[r2SCAN] calcite-type nitrate of soda, Ge replacing N, 25% Ge: calculated widest DOS gap near the Fermi level E_F = 2.500 eV, calculated HOMO-LUMO energy gap ΔE_HL = 0.000 eV
[PBE0] CuPt-ordered InP₀.₅As₀.₅ (space group R3m): calculated widest DOS gap near the Fermi level E_F = 1.728 eV, calculated HOMO-LUMO energy gap ΔE_HL = 1.728 eV
[r2SCAN] monoclinic In₂GaAl₃N₆ (space group Cm), neutral missing N atom (next to 3 Al and 1 In), 36-atom cell: calculated widest DOS gap near the Fermi level E_F = 2.344 eV, calculated HOMO-LUMO energy gap ΔE_HL = 0.000 eV
[LDA] monoclinic ordered Mg₀.₄Zn₀.₆O (space group Cm): calculated widest DOS gap near the Fermi level E_F = 1.423 eV, calculated HOMO-LUMO energy gap ΔE_HL = 1.423 eV [measured: Mg0.4Zn0.6O (alloy, wurtzite, P63mc): optical gap 4.35 eV (film, 298 K, approximate, excitonic absorption edge, barrier layers, optical transmittance)]
[HSE06@PBE] trigonal ordered Mg₀.₅Cd₀.₅Te (space group P3m1), neutral Mg antisite on the Cd site, 36-atom cell: calculated widest DOS gap near the Fermi level E_F = 2.400 eV, calculated HOMO-LUMO energy gap ΔE_HL = 2.400 eV
[vdW-DF] monoclinic Pb₃Zr₂TiO₉ (space group Pm): calculated widest DOS gap near the Fermi level E_F = 2.714 eV, calculated HOMO-LUMO energy gap ΔE_HL = 2.714 eV
[HSE06@PBE] CdAl2Se4 (space group I41/amd): calculated widest DOS gap near the Fermi level E_F = 2.384 eV, calculated HOMO-LUMO energy gap ΔE_HL = 2.384 eV [measured: CdAl2Se4 (I-4): band gap 3.07 eV (single crystal, 85 K, transmittance and reflectance)]
[r²SCAN+D3(BJ)-ATM] In3GaSe3S (space group P3m1), under -3% of biaxial strain in the (0001) plane (on the ordered crystal's own axes): calculated widest DOS gap near the Fermi level E_F = 1.429 eV, calculated HOMO-LUMO energy gap ΔE_HL = 1.429 eV
[HSE06] gamma-Si3N4 (space group Fd-3m), Al substituting for Si (6-fold site), 1 in 12: calculated widest DOS gap near the Fermi level E_F = 3.752 eV, calculated HOMO-LUMO energy gap ΔE_HL = 0.000 eV, net spin magnetisation per cell = 0.996 Bohr magnetons, largest local spin magnetic moment μ_spin = 0.160 Bohr magnetons [measured: undoped Si3N4 (cubic spinel, Fd-3m): band gap 4.8 eV (powder, soft X-ray absorption and emission spectroscopy)]
[r²SCAN+rVV10] monoclinic ordered Hf₀.₅Ti₀.₅Cl₄ (space group P2), Zr replacing Ti, 1 in 4: calculated widest DOS gap near the Fermi level E_F = 2.680 eV, calculated HOMO-LUMO energy gap ΔE_HL = 2.680 eV
[HSE06@PBE] orthorhombic HfSn₃O₈ (space group C222), Si replacing Sn (site 2 of 2), 1 in 12: calculated widest DOS gap near the Fermi level E_F = 3.883 eV, calculated HOMO-LUMO energy gap ΔE_HL = 3.883 eV
[PBEsol] delafossite AgInO2 (space group R-3m): calculated widest DOS gap near the Fermi level E_F = 0.293 eV, calculated HOMO-LUMO energy gap ΔE_HL = 0.293 eV [measured: band gap 2.0 eV]
[PBEsol] KNaTaNbO6 (space group F-43m), W substituting for Nb, 1 in 4: calculated widest DOS gap near the Fermi level E_F = 1.602 eV, calculated HOMO-LUMO energy gap ΔE_HL = 0.000 eV
[PBEsol] monoclinic BST 50/50 (space group Cm), neutral missing O atom (site 3 of 4), 30-atom cell: calculated widest DOS gap near the Fermi level E_F = 2.102 eV, calculated HOMO-LUMO energy gap ΔE_HL = 0.000 eV [measured: Ba0.5Sr0.5TiO3 (alloy, Pm-3m): optical gap 3.05 eV (film, spin-coated at 5500 rpm on Si, annealed at 850 C, Tauc plot from reflectance)]
[HSE06] TeO2 (space group P43212): calculated widest DOS gap near the Fermi level E_F = 3.967 eV, calculated HOMO-LUMO energy gap ΔE_HL = 3.967 eV [measured: optical gap 3.5 eV]
[PBE0@PBE] Cs2RbF3 (space group Fmmm), Se substituting for F (next to 2 Cs and 4 Rb), under -1.2% of biaxial strain in the (110) plane ({100} on the underlying cubic axes), 1 in 15: calculated widest DOS gap near the Fermi level E_F = 3.102 eV, calculated HOMO-LUMO energy gap ΔE_HL = 2.530 eV, net spin magnetisation per cell = 1 Bohr magnetons, largest local spin magnetic moment μ_spin = 0.354 Bohr magnetons